Computed values

At the r2SCAN meta-GGA level, cadmium telluride (uniaxial [110] strain of -2.4%) shows a volume of 35.0 Å^3/atom. In experiments on unstrained CdTe (F-43m), the volume is 34.01 Å³/atom (diffraction).
According to DFT (PBEsol), CdInTeSe in P4/mmm (uniaxial [110] strain of +4.5%) has a volume of 26.2 Å^3/atom.
According to DFT (PBE), nickel has a N(EF) of 1.721 states/eV per atom, an average Fermi velocity of 2.914 10⁵ m/s, a spin polarization P close to the Fermi level of -79.48 % and a largest atomic spin magnetic moment of 0.687 μB. Experiment gives it an ordered moment of 0.6 μB (for Ni, reduced to saturation at 0 K).
According to PET-OMat-S (machine-learned potential), KCdCO3F in P-6m2 has a volume of 14.7 Å^3/atom. When it is measured, the volume is 14.44 Å³/atom (293 K, diffraction).